eta-uranium trioxide; DD-r2SCANH; theoretical minimum direct band gap 4.497 eV; vs measured: UO3 (P21): band gap 2.17 eV (experimental value quoted from Idriss)
ordered ZnSe0.125Te0.875 [Pmm2], shear strain of +2.4% between the [100] and [001] directions; DFT-HSE06; theoretical minimum direct band gap 1.926 eV; median optical transition energy 5.433 eV
PbGeIn2F10 [C2]; DFT-HSE06; theoretical minimum direct band gap 4.690 eV
β-tin monosulfide, under uniaxial strain of -0.8% in the [010] direction; DFT (LDA); theoretical minimum direct band gap 0.547 eV; vs measured: unstrained SnS (orthorhombic alpha, Pnma): smallest direct gap 1.5 eV
C6H10INO2 [P-1], external pressure of 4 GPa; DD-r2SCANH; theoretical minimum direct band gap 6.314 eV
Cu2GaAlO2Se2 [C2]; DFT-HSE06 (remark: doubtful); theoretical minimum direct band gap 1.317 eV
TlH2N [P21/m]; r2SCAN-L; theoretical minimum direct band gap 1.218 eV
CdAlSbSe [R3m]; Hartree-Fock; theoretical minimum direct band gap 6.645 eV
CdGa4Sb4S [R3m], uniaxial ε_[11-20] = +2.4%, ε⊥ = 0; DFT-HSE06; theoretical minimum direct band gap 0.595 eV; energy relative to the unstrained structure 4.720 meV per atom; stress along the uniaxial loading direction (positive for tension) 2.365 GPa
C18H14O2S2 [P-1]; r2SCAN+D3(BJ); theoretical minimum direct band gap 1.199 eV
CsMg3ZnNAs2 [Pmm2]; DFT-HSE06; theoretical minimum direct band gap 0.784 eV
CuIn2PSe2 [I-4m2]; LAK; theoretical minimum direct band gap 0.251 eV
ordered CdS0.6Se0.4 [Immm], shear strain of +2.25% between the [001] and [100] directions; DFT-HSE06; theoretical minimum direct band gap 0.905 eV; energy relative to the unstrained structure 1.296 meV per atom; shearing stress 0.857 GPa
carbon disulfide [P42/mnm], external pressure of 4.5 GPa; mBJ; theoretical minimum direct band gap 2.902 eV
GaBSi4P2 [I-4]; WC; theoretical minimum direct band gap 0.202 eV
C8H12S4 [P-1], external pressure of 1.5 GPa; HSE06+D3; theoretical minimum direct band gap 2.617 eV
bismuth selenobromide [P21/m], using the BiSeI cell parameters; HSE06+D3; theoretical minimum direct band gap 2.468 eV; median optical transition energy 5.077 eV; vs measured: BiSeBr (Pnma): smallest direct gap 1.54 eV (film, room-temperature photoluminescence peak)
anti-La2O3-type magnesium nitride, biaxial ε∥ = -1.5%, (11-20) plane; DFT-PBEsol; theoretical minimum direct band gap 1.753 eV; vs measured: unstrained Mg3N2 (Ia-3): band gap 2.8 eV
MgB2GeO6 [R-3], shear strain of +4.5% between the [1-100] and [0001] directions; DFT (LDA); theoretical minimum direct band gap 4.707 eV
LaSO [Cmce]; PBE0@PBE; theoretical minimum direct band gap 3.994 eV
indium disilicate [P21/c], using the Y2Si2O7 cell parameters; DFT-HSE06; theoretical minimum direct band gap 3.926 eV
vacancy-ordered double perovskite Rb2SeBr6, under uniaxial strain of -1.2% in the [111] direction; TASK; theoretical minimum direct band gap 2.800 eV
KTaN2 [Fd-3m]; DFT-PBEsol; theoretical minimum direct band gap 1.397 eV; vs measured: KTaN2 (Pbca): band gap 2.5 eV (powder, diffuse reflectance)
Na4Y2ScInS8 [C2/m]; Hartree-Fock; theoretical minimum direct band gap 8.678 eV
Pb2HfTiO6 [P4/mmm]; GW (G0W0@r2SCAN); theoretical minimum direct band gap 3.052 eV
RbYO2 [P63/mmc], external pressure of 10 GPa; DFT-r2SCAN; theoretical minimum direct band gap 4.572 eV
lithium tantalate [Cmmm]; GLLB-SC; theoretical minimum direct band gap 5.198 eV; vs measured: LiTaO3 (R3c): smallest direct gap 4.9 eV (298 K)
reidite (ZrSiO4) [I41/a]; DFT (LDA); theoretical minimum direct band gap 4.278 eV
Ag2MgSiO4 [I-4], at 6 GPa; DD-RSH-CAM; theoretical minimum direct band gap 4.305 eV
CN2OSe2 [P212121], external pressure of 1 GPa; SCAN; theoretical minimum direct band gap 1.558 eV
WMo2S2Se2Te2 [P3m1], biaxial ε∥ = -3%, (0001) plane; PBE0; theoretical minimum direct band gap 1.500 eV
C16H24B2P2 [P-1]; HSE06+D3(BJ); theoretical minimum direct band gap 5.069 eV